Computed values

monoclinic Cr3RbCs2Se6 in Cm, #8 by PBEsol → speed of sound (longitudinal, polycrystalline) 3.938 km s⁻¹, aggregate shear-wave velocity V_S 2.242 km s⁻¹, Debye temperature from elastic constants 254.6 K
orthorhombic AlGa2PAs2 in Imm2, #44 by PBEsol → speed of sound (longitudinal, polycrystalline) 5.541 km s⁻¹, aggregate shear-wave velocity V_S 3.182 km s⁻¹, Debye temperature from elastic constants 376.2 K
orthorhombic HgAg2Yb3Ge3 in Amm2, #38 by PBEsol → speed of sound (longitudinal, polycrystalline) 3.520 km s⁻¹, aggregate shear-wave velocity V_S 1.942 km s⁻¹, Debye temperature from elastic constants 235.8 K
monoclinic GaInAl4P4As2 in Cm, #8 by MACE-MPA-0 (machine-learned potential) → speed of sound (longitudinal, polycrystalline) 6.274 km s⁻¹, aggregate shear-wave velocity V_S 3.347 km s⁻¹, Debye temperature from elastic constants 394.6 K
monoclinic ordered ZnGeSb0.5P1.5 in C2, #5 by PBEsol → speed of sound (longitudinal, polycrystalline) 5.267 km s⁻¹, aggregate shear-wave velocity V_S 3.036 km s⁻¹, Debye temperature from elastic constants 360.7 K
monoclinic Co7Ge3 in C2/m, #12 by PBEsol → speed of sound (longitudinal, polycrystalline) 5.941 km s⁻¹, aggregate shear-wave velocity V_S 3.047 km s⁻¹, Debye temperature from elastic constants 456.7 K
monoclinic Ni3Fe7 in C2/m, #12 by PBEsol → speed of sound (longitudinal, polycrystalline) 5.060 km s⁻¹, aggregate shear-wave velocity V_S 2.823 km s⁻¹, Debye temperature from elastic constants 423.6 K [observed: Fe0.7Ni0.3 (alloy, fcc, Fm-3m): longitudinal speed of sound = 4.65 km/s (polycrystal, 298 K, austenitic, 30% Ni, ultrasonic), transverse speed of sound = 2.69 km/s (polycrystal, 298 K, austenitic, 30% Ni, ultrasonic)]
triclinic Ga5In3NAs7 in P1, #1 by PET-OMat-S (machine-learned potential) → speed of sound (longitudinal, polycrystalline) 4.003 km s⁻¹, aggregate shear-wave velocity V_S 2.211 km s⁻¹, Debye temperature from elastic constants 261.0 K
L12 Ir3Ta in Pm-3m, #221 by PET-MAD-S 1.6 (machine-learned potential) → speed of sound (longitudinal, polycrystalline) 5.106 km s⁻¹, aggregate shear-wave velocity V_S 3.142 km s⁻¹, Debye temperature from elastic constants 419.8 K
orthorhombic Ni5PdFe4 in Pmmm, #47 by PBEsol → speed of sound (longitudinal, polycrystalline) 6.039 km s⁻¹, aggregate shear-wave velocity V_S 3.180 km s⁻¹, Debye temperature from elastic constants 472.9 K
monoclinic ordered In0.125Ga0.625Al0.25As in C2, #5 by PET-OMat-S (machine-learned potential) → speed of sound (longitudinal, polycrystalline) 4.754 km s⁻¹, aggregate shear-wave velocity V_S 2.757 km s⁻¹, Debye temperature from elastic constants 313.9 K
monoclinic ordered In0.25Ga0.25Al0.5P0.5Sb0.25As0.25 in Cm, #8 by PET-OMat-S+D3(BJ) (machine-learned potential) → speed of sound (longitudinal, polycrystalline) 4.840 km s⁻¹, aggregate shear-wave velocity V_S 2.537 km s⁻¹, Debye temperature from elastic constants 292.6 K
tetragonal CoCrVNb in I4/mmm, #139 by r2SCAN (remark: doubtful) → speed of sound (longitudinal, polycrystalline) 5.692 km s⁻¹, aggregate shear-wave velocity V_S 2.764 km s⁻¹, Debye temperature from elastic constants 387.6 K
CaPo in Fm-3m by PET-MAD-S 1.6 (machine-learned potential) → speed of sound (longitudinal, polycrystalline) 3.475 km s⁻¹, aggregate shear-wave velocity V_S 2.074 km s⁻¹, Debye temperature from elastic constants 209.8 K
TaOsSb in F-43m by PET-MAD-S 1.6+D3(BJ) (machine-learned potential) → speed of sound (longitudinal, polycrystalline) 4.718 km s⁻¹, aggregate shear-wave velocity V_S 2.510 km s⁻¹, Debye temperature from elastic constants 310.2 K
monoclinic ordered Mg0.5Cd0.5S0.5Te0.25Se0.25 in Pm, #6 by PBEsol → speed of sound (longitudinal, polycrystalline) 4.096 km s⁻¹, aggregate shear-wave velocity V_S 1.880 km s⁻¹, Debye temperature from elastic constants 210.8 K
orthorhombic TaTiZrGe2 in Cmmm, #65 by PBEsol → speed of sound (longitudinal, polycrystalline) 5.631 km s⁻¹, aggregate shear-wave velocity V_S 3.260 km s⁻¹, Debye temperature from elastic constants 420.1 K
Ca2PdPtAu2Al4 in Amm2 by r2SCAN → speed of sound (longitudinal, polycrystalline) 4.061 km s⁻¹, aggregate shear-wave velocity V_S 1.800 km s⁻¹, Debye temperature from elastic constants 224.4 K
orthorhombic ordered Hf0.75Zr0.25TiAs in Amm2, #38 by PBEsol → speed of sound (longitudinal, polycrystalline) 5.272 km s⁻¹, aggregate shear-wave velocity V_S 2.877 km s⁻¹, Debye temperature from elastic constants 372.1 K
monoclinic MnLiNaI2Br2 in C2, #5 by PBEsol → speed of sound (longitudinal, polycrystalline) 1.951 km s⁻¹, aggregate shear-wave velocity V_S 1.090 km s⁻¹, Debye temperature from elastic constants 113.5 K
triclinic Ag3Cu3O2 in P1, #1 by PBEsol → speed of sound (longitudinal, polycrystalline) 4.444 km s⁻¹, aggregate shear-wave velocity V_S 1.924 km s⁻¹, Debye temperature from elastic constants 277.4 K
cubic barium zirconate in Pm-3m, #221 by HSE06 → speed of sound (longitudinal, polycrystalline) 6.947 km s⁻¹, aggregate shear-wave velocity V_S 4.041 km s⁻¹, Debye temperature from elastic constants 544.5 K [observed: Debye temperature = 544 K (from elastic constants, ultrasonic pulse echo)]
orthorhombic Sn2Rh3CoSc2 in Fmmm, #69 by PBEsol → speed of sound (longitudinal, polycrystalline) 5.213 km s⁻¹, aggregate shear-wave velocity V_S 2.587 km s⁻¹, Debye temperature from elastic constants 344.5 K
YScAlInN4 in P2/m by PBEsol → speed of sound (longitudinal, polycrystalline) 7.625 km s⁻¹, aggregate shear-wave velocity V_S 4.327 km s⁻¹, Debye temperature from elastic constants 633.6 K